Co3Mn4Ni (space group P4/mmm); DFT (PBEsol); atomic volume 11.3 Å3/atom
NbPt6Sn (space group P4/mmm); MACE-MPA-0 (machine-learned potential); bulk modulus B0 211 GPa
ZrCrAu8 (space group P4/m), on the lattice of ZrTiAu8; r2SCAN+rVV10 (remark: doubtful); spin polarisation in the vicinity of the Fermi level 34.23 %
orthorhombic ruthenium diboride, biaxially strained by +0.5% in the (010) plane; r2SCAN meta-GGA; cell parameter a 2.882 Å; b-axis lattice constant 4.629 Å; c-axis lattice parameter 4.059 Å; density ρ 7.526 g/cm3; ⟨dNN⟩ 1.933 Å; minimum distance from Ru to its nearest neighbors 2.162 Å; vs lab value: RuB2 (orthorhombic layered, puckered boron honeycomb, Pmmn): a = 4.645, b = 2.865, c = 4.046 Å (powder x-ray diffraction, on the paper's own axes); unstrained RuB2 (Pmmn): density = 7.567 g/cm³ (X-ray)
TaW5 (space group Cmmm); r2SCAN+D3(BJ); atomic volume 16.0 Å3/atom
As2Be3H3SbSr3 (space group R3); r2SCAN+D3(BJ)-ATM; average high-frequency dielectric constant 8.039; directionally averaged long-wavelength refractive index 2.835
orthorhombic ZnGeN2 (space group Pna21); r2SCAN+D3(BJ)-ATM; average high-frequency dielectric constant 5.516; directionally averaged long-wavelength refractive index 2.349; vs lab value: ZnGeN2 (Pna21): refractive index = 2.34 (film, at 632.8 nm, in the basal plane, TM guided mode, assumed to be n_y)
BaSr (space group Pm-3m); r2SCAN meta-GGA; density of states within about 0.2 eV of the Fermi energy 1.487 states/eV per atom; avg. Fermi velocity vF 2.569 10⁵ m/s; free-carrier plasma energy averaged over all directions 2.282 eV; ⟨ρλ⟩ (orientational average) 32.53 10⁻¹⁶ Ω m²
BrCa4ClH6 (space group C2/m), biaxially strained by +1.5% in the (010) plane; DFT (PBEsol); atomic volume 14.3 Å3/atom
CaMoN2 (space group P63/mmc); DFT (PBEsol) (remark: without LO-TO splitting); maximum zone-center phonon frequency (no LO-TO splitting) 763 cm-1
C54-titanium disilicide; r2SCAN meta-GGA; dimensionless electron–phonon coupling λel-ph 0.298; mean free path of electrons at 300 K 12.10 nm
GeO8Pb3 (space group R-3); HISS+SOC (remark: doubtful); hole eff. mass (directional harmonic avg.) 1.345 m0